Simulation summary

Experimentally, unstrained SiC (R3m) has a volume of 10.33 Å³/atom (diffraction).
Task: estimate the AM05 result for 4H-silicon carbide in P6_3mc, #186 (biaxially strained by -1.5% in the (10-10) plane).
Answer: V/N 10.2 Å3/atom

Q: What does r2SCAN give for ordered Sn0.3Si0.7 in I-4m2, #119 (uniaxially strained by -1.5% along [110])?
A: The lattice parameter a is 4.038 Å, the length of lattice vector c is 29.29 Å, the density ρ is 3.845 g cm⁻³, the average nearest-neighbour interatomic distance is 2.465 Å, the shortest bond length from Sn to its first coordination sphere is 2.557 Å and the distance from tin to the furthest atom in its first coordination sphere is 2.737 Å.

Task: estimate the PBEsol+DMFT result for B2 FeV.
Answer: maximum long-time d-shell magnetic moment in the paramagnetic phase 0.945 μB, largest instantaneous d-shell magnetic moment 1.940 μB and quasiparticle mass enhancement 1/Z 2.221

Task: estimate the r²SCAN0 result for BiSbGeO5 in Cm, #8.
Answer: calculated band gap 4.76 eV

Q: What does HSE06 give for ordered AlTlS0.5Se1.5 in P3m1, #156?
A: The calculated direct band gap is 1.900 eV.

Q: What does OFR2 give for Ga2AlPAs2 in P3m1?
A: The effective mass of electrons is 0.09 m_e.

Task: estimate the PBEsol result for In2ScYN4 in R-3m, #166.
Answer: lattice parameter a 3.327 Å, length of lattice vector c 31.51 Å, density ρ 6.919 g cm⁻³, average nearest-neighbour interatomic distance 2.315 Å, shortest bond length from Sc to its first coordination sphere 2.269 Å and distance from scandium to the furthest atom in its first coordination sphere 2.269 Å

Q: What does LDA give for AlYN2 in P3m1, #156 (uniaxially strained by -1.5% along [1-100])?
A: The calculated direct band gap is 2.514 eV.

Q: What does PET-OMat-S (machine-learned potential) give for PbGe3Se2Te2 in Cm, #8?
A: The formation energy from the elements is -0.23 eV per atom.

Q: What does SevenNet-l3i5 (machine-learned potential) give for Mg2BaAs2O8 in R-3, #148 (1.5 GPa)?
A: The V/N is 13.3 Å3/atom.

Task: estimate the PBEsol+SOC result for FeMnO3 in R3, #146.
Answer: magnetic moment per atom 0.67 μB/atom

Q: What does rSCAN give for HfNH in F-43m, #216?
A: The calculated direct band gap is 2.638 eV.